DFT results

1. Mo (Im-3m): PBEsol density of states within about 0.2 eV of the Fermi energy 0.627 states/eV per atom, average Fermi velocity 7.937 10⁵ m/s, Hill-averaged shear modulus G$_H$ 124.9 GPa, E$_{Hill}$ 326.3 GPa, C$_{11}$ 494.1 GPa, C$_{12}$ 175.3 GPa [measured: shear modulus 122 GPa (bcc), Young's modulus 320 GPa (fiber), C11 460 GPa (bcc, single crystal, 298 K), C12 168 GPa (single crystal, 298 K)]
2. Al$_3$NiPt (P3m1): AM05 density of states within about 0.2 eV of the Fermi energy 0.209 states/eV per atom
3. Au3Ag3Bi2 (Pmm2), on the lattice of Au3Ag3Sn2: PBE density of states within about 0.2 eV of the Fermi energy 0.335 states/eV per atom
4. β-AlNi, +1.5% biaxial strain in the (001) plane: PBEsol density of states within about 0.2 eV of the Fermi energy 0.419 states/eV per atom, average Fermi velocity 7.303 10⁵ m/s, mean in-plane stress (negative in compression) 2.463 GPa
5. PtNbTe$_4$ (P2/m), on the lattice of VPtTe4: PBE+D3(BJ) density of states within about 0.2 eV of the Fermi energy 0.644 states/eV per atom
6. Zr$_3$HfC$_2$N$_2$ (Cm), +1.5% biaxial strain in the (100) plane, other dimensions held: PBE density of states within about 0.2 eV of the Fermi energy 0.267 states/eV per atom, strain-induced change in total energy 9.765 meV/atom, mean in-plane stress (negative in compression) 8.254 GPa
7. ZrSnSe4 (Cmmm): LDA density of states within about 0.2 eV of the Fermi energy 0.213 states/eV per atom
8. CrNb (Cmmm): r2SCAN density of states within about 0.2 eV of the Fermi energy 0.743 states/eV per atom, average Fermi velocity 5.912 10⁵ m/s
9. TaNb3N4 (C2/m): r2SCAN density of states within about 0.2 eV of the Fermi energy 0.363 states/eV per atom
10. Mg2AuAg (Fm-3m): PBE density of states within about 0.2 eV of the Fermi energy 0.276 states/eV per atom, average Fermi velocity 12.57 10⁵ m/s
11. VAlO$_2$Se$_2$ (P$\bar{6}$m2): PBE+D3(BJ) (remark: doubtful) density of states within about 0.2 eV of the Fermi energy 0.500 states/eV per atom
12. TaSbS$_5$ (I4mm): PBE density of states within about 0.2 eV of the Fermi energy 0.436 states/eV per atom
13. Au (Im$\bar{3}$m): r2SCAN (remark: doubtful) density of states within about 0.2 eV of the Fermi energy 0.264 states/eV per atom
14. V2MoNiSi2 (R3m): PBEsol density of states within about 0.2 eV of the Fermi energy 1.080 states/eV per atom
15. TaS (P-6m2): PBEsol density of states within about 0.2 eV of the Fermi energy 0.597 states/eV per atom, average Fermi velocity 6.508 10⁵ m/s
16. Si$_2$CGe (P$\bar{4}$m2): SCAN density of states within about 0.2 eV of the Fermi energy 0.169 states/eV per atom
17. Pt6GeSi2 (P-6), +2% uniaxial strain along [0001]: SCAN density of states within about 0.2 eV of the Fermi energy 0.203 states/eV per atom
18. Ni2PtCuAl2 (P-4m2), at 5 GPa: PBEsol density of states within about 0.2 eV of the Fermi energy 0.600 states/eV per atom
19. β-MoGe$_2$ (I4/mmm), +2.4% shear strain between [100] and [001]: PBE density of states within about 0.2 eV of the Fermi energy 0.255 states/eV per atom, average Fermi velocity 3.921 10⁵ m/s, strain-induced change in total energy 3.869 meV/atom, τ$_{shear}$ 3.361 GPa
20. L12 Ni$_3$Mn (Pm$\bar{3}$m): PBE density of states within about 0.2 eV of the Fermi energy 1.005 states/eV per atom, average Fermi velocity 2.653 10⁵ m/s, spin polarization ratio near the Fermi energy 2.15 %, maximum local spin moment 3.267 Bohr magnetons [measured: ordered moment 3.2 μB (for Mn, ordered alloy)]
21. C15 Pt$_2$Ca (Fd$\bar{3}$m): AM05 density of states within about 0.2 eV of the Fermi energy 0.685 states/eV per atom
22. IrPtGeSi (Pm): AM05 density of states within about 0.2 eV of the Fermi energy 0.148 states/eV per atom
23. ZrWS$_4$ (P$\bar{6}$m2), +3% biaxial strain in the (0001) plane, other dimensions held: PBE+D3(BJ) (remark: doubtful: the k-mesh, or the interpolation on it, may be too coarse) density of states within about 0.2 eV of the Fermi energy 0.197 states/eV per atom
24. YRh2Si2 (I4/mmm), at 6 GPa: PBEsol density of states within about 0.2 eV of the Fermi energy 0.402 states/eV per atom
25. NiRu$_2$HfSi$_4$ (Pm), +1% uniaxial strain along [001]: WC density of states within about 0.2 eV of the Fermi energy 0.336 states/eV per atom
26. NaCl-type YS: PBE density of states within about 0.2 eV of the Fermi energy 0.459 states/eV per atom, average Fermi velocity 8.642 10⁵ m/s, Hill-averaged shear modulus G$_H$ 45.32 GPa, E$_{Hill}$ 117.3 GPa, C$_{11}$ 234.4 GPa, C$_{12}$ 25.56 GPa [measured: shear modulus 48.88 GPa (single crystal, isotropic average of ultrasonic single-crystal elastic constants), Young's modulus 125.5 GPa (single crystal, isotropic average of ultrasonic single-crystal elastic constants), C11 250 GPa, C12 20 GPa]
27. NiCo$_4$Ru$_5$ (P4/mmm): PBEsol (remark: doubtful) density of states within about 0.2 eV of the Fermi energy 1.600 states/eV per atom, spin polarization ratio near the Fermi energy -40.30 %
28. GaRu$_2$ (P6$_3$/mmc): LDA density of states within about 0.2 eV of the Fermi energy 1.357 states/eV per atom, spin polarization ratio near the Fermi energy -2.18 %, maximum local spin moment 0.652 Bohr magnetons
29. Pd5AuSn2 (Amm2), at 12 GPa: PBEsol density of states within about 0.2 eV of the Fermi energy 0.341 states/eV per atom
30. MoCrTiN$_3$ (P3m1), at 6 GPa: LAK density of states within about 0.2 eV of the Fermi energy 0.378 states/eV per atom, spin polarization ratio near the Fermi energy -29.07 %, maximum local spin moment 2.543 Bohr magnetons
31. TiCo (Pm-3m): LDA density of states within about 0.2 eV of the Fermi energy 1.386 states/eV per atom, average Fermi velocity 3.140 10⁵ m/s, maximum local spin moment 0.000 Bohr magnetons
32. V$_2$Pb$_2$Te$_5$ (P$\bar{3}$m1): rVV10 density of states within about 0.2 eV of the Fermi energy 0.756 states/eV per atom, spin polarization ratio near the Fermi energy 91.32 %, maximum local spin moment 2.085 Bohr magnetons